{"compound": "Be2SnGeSb4", "space_group": "I-4", "method": "MACE-MPA-0 (machine-learned potential)", "heat of formation [eV/atom]": 0.04}
{"compound": "NbSn2S3Se3", "space_group": "R3, no. 146", "system": "under an applied pressure of 6 GPa", "method": "TM", "R(589 nm) [%]": 35.02, "index of refraction n for 589 nm light": 3.156, "imaginary part of the refractive index at 589 nm": 1.467, "index of refraction n for 193 nm light": 1.851, "imaginary part of the refractive index at 193 nm": 2.384}
{"compound": "Ti2Sn", "space_group": "P63/mmc", "experiment": "volume = 17.81 Å³/atom (diffraction)", "method": "MS1", "mean atomic volume [Å3/atom]": 18.1}
{"compound": "WTaPd4", "space_group": "P4/mmm", "method": "PBEsol+SOC", "density of states within about 0.2 eV of the Fermi energy [states/eV per atom]": 0.762}
{"compound": "ordered Hf0.5Zr0.5N", "space_group": "C2/m, no. 12", "system": "-0.5% biaxial strain parallel to (001)", "method": "r²SCAN", "unit-cell parameter a [angstrom]": 13.95, "lattice parameter b [angstrom]": 3.196, "lattice constant c [angstrom]": 6.470, "density [g/cc]": 10.55, "mean nearest-neighbour distance [angstrom]": 2.236, "shortest center-to-vertex distance in the N coordination polyhedron [angstrom]": 2.214}
{"compound": "MoB4", "space_group": "Immm, no. 71", "method": "RPA@PBEsol", "remark": "doubtful: it includes the strain energy of another functional's geometry", "heat of formation [eV/atom]": -0.16}
{"compound": "V2InGe", "space_group": "P4/mmm, no. 123", "method": "RPA@PBEsol", "remark": "doubtful: it includes the strain energy of another functional's geometry", "heat of formation [eV/atom]": 0.03}
{"compound": "MnRuFeAl", "space_group": "F-43m, no. 216", "method": "GGA-PBEsol", "remark": "not the ground state", "heat of formation [eV/atom]": -0.26}